We ran r2SCAN+U on orthorhombic CoNi₅LiO₈ (Immm, #71) and found that its K_0 is 176 GPa.
When orthorhombic Mo₂Fe₂O₉ (Cmc2₁, #36) is calculated with r2SCAN+U, the K_0 is 31 GPa.
When orthorhombic MoInMgO₄ (Imma, #74) is calculated with r2SCAN+U, the K_0 is 161 GPa.
We ran DFT-r2SCAN on AlB2-type ScB₂ (P6/mmm, #191) and found that its K_0 is 196 GPa. In experiments on it, the bulk modulus is 196 GPa (powder, high-pressure X-ray diffraction).
When tetragonal Zn₃Hg₄MgS₈ (P-4, #81) is calculated with r2SCAN+rVV10, the K_0 is 69 GPa.
When tetragonal GaNi₆Mg (P4/mmm, #123) is calculated with DFT-PBEsol, the K_0 is 177 GPa.
When tetragonal Cu₂LaSi₂ (I4/mmm, #139) is calculated with DFT-r2SCAN, the K_0 is 113 GPa.
We ran DFT-r2SCAN on Mo4CrMnFe2Pt8 (P4/mmm) and found that its K_0 is 232 GPa.
When Ba2Zn4Mn2As2Te5 (I-4m2) is calculated with r2SCAN+rVV10, the K_0 is 48 GPa.
We ran r2SCAN+rVV10 on tetragonal MnS₂ (I-42d, #122) and found that its K_0 is 23 GPa. Measurements on MnS2 (hauerite, Pa-3) find a bulk modulus of 76 GPa (powder, isothermal, static compression).
When orthorhombic Al₂ZnS₄ (Cmc2₁, #36) is calculated with DFT-r2SCAN, the K_0 is 20 GPa.
When SrAuAs (P63/mmc) is calculated with DFT-r2SCAN, the K_0 is 63 GPa.
When tetragonal RuCo₈BaSi₄ (I4/mcm, #140) is calculated with DFT-r2SCAN, the K_0 is 166 GPa.
We ran DFT-r2SCAN on triclinic MnCr₃KH₁₂ (P1, #1) and found that its K_0 is 33 GPa.
When trigonal FeCuO₂ (P3m1, #156) is calculated with r2SCAN+U, the K_0 is 122 GPa. Experiment gives FeCuO2 (delafossite) a bulk modulus of 156 GPa (powder, 3rd-order Birch-Murnaghan fit to 10 GPa, high-pressure XRD).
We ran DFT-r2SCAN on SrCuTiS3 (Cmcm) and found that its K_0 is 70 GPa.
We ran DFT-r2SCAN on Cd3ZnCr8S16 (P63mc) and found that its K_0 is 89 GPa.
We ran r2SCAN+rVV10 on ReTeS (F-43m) and found that its K_0 is 86 GPa.
We ran DFT-r2SCAN on trigonal W₃Nb₆Sr₂Na₂Te₃O₃₆ (P-3m1, #164) and found that its K_0 is 88 GPa.
We ran DFT-r2SCAN on hexagonal GaIr₄Mn (P-6m2, #187) and found that its K_0 is 269 GPa.
We ran DFT-r2SCAN on CrVO4-type GaPO₄ (Cmcm, #63) and found that its K_0 is 123 GPa.
We ran DFT-r2SCAN on monoclinic Cu₂BaS₂ (P2₁/c, #14) and found that its K_0 is 56 GPa.
We ran DFT-r2SCAN on tetragonal AlCo₃ (P4/mmm, #123) and found that its K_0 is 186 GPa.
We ran DFT-r2SCAN on Ti3TaC4 (Pm-3m) and found that its K_0 is 286 GPa.